According to r2SCAN meta-GGA, NbCo in Pmma has a formation energy of 0.04 eV per atom.

At the optB88-vdW level, AgCo4Ni3 in P3m1 (-1.5% biaxial strain in the (0001) plane) shows a magnetic moment of 0.99 μB per atom.

In experiments on MgTe (P63mc), the volume is 33.00 Å³/atom (diffraction). At the r2SCAN meta-GGA level, wurtzite MgTe shows a volume of 33.7 Å³ per atom.

According to B3PW91, BeCu2GeS4 in Ama2 has a computed band gap of 1.99 eV.

According to DFT (PBEsol), PbMgSe2 in Pmc2_1 has a computed smallest direct gap of 1.825 eV.

According to r2SCAN meta-GGA, IrPd3Ge4 in Pm has a formation energy of -0.43 eV per atom.

According to HSE06 hybrid DFT, beta-TiCu3 has a computed band gap of 0.00 eV.

According to HSE06 hybrid DFT, Ag2Cu2O3 in I4_1/amd (at 6 GPa) (remark: doubtful) has a magnetic moment of 0.28 μB per atom.

At the HSE06 hybrid DFT level, Ag2CdSTe in P3m1 shows a computed smallest direct gap of 0.632 eV.

According to LMBJ, baddeleyite-type HfO2 has an electron effective mass of 1.54 electron masses.

According to GW (G0W0 from PBEsol), Y6ScInN8 in P2/m (+1.6% uniaxial strain along [100], other dimensions held) has a computed band gap of 1.13 eV.

According to PBEsol+DMFT, Ti4Ir2Si3Ge in Amm2 has a largest lasting moment of a d shell in the paramagnet of 0.149 μB, a largest instantaneous moment of a d shell of 1.637 μB and a mass enhancement of the quasiparticles of 1.157.

At the SevenNet-0 (machine-learned potential) level, CaSnS3 in Pm-3m (at 12 GPa) shows a shear modulus (Hill average) of 31.01 GPa, a Young's modulus (Hill average) of 85.08 GPa, an elastic constant C11 of 217.9 GPa, an elastic constant C12 of 57.07 GPa, an elastic constant C44 of 14.28 GPa and a Poisson's ratio (Hill average) of 0.372.

According to DFT (PBEsol), Nb7W in I4/mmm has an elastic constant C33 of 287.1 GPa, an elastic constant C44 of 26.62 GPa, a Poisson's ratio (Hill average) of 0.413, a longitudinal speed of sound in a polycrystal of 4.936 km/s, a transverse speed of sound in a polycrystal of 1.897 km/s and an elastic Debye temperature of 248.1 K.

At the DFT (PBEsol) level, NiFe in Pm-3m (remark: doubtful) shows a mean Fermi velocity of 2.390 10⁵ m/s.

According to M11, CaCd5Se6 in C2/m has a computed smallest direct gap of 5.924 eV.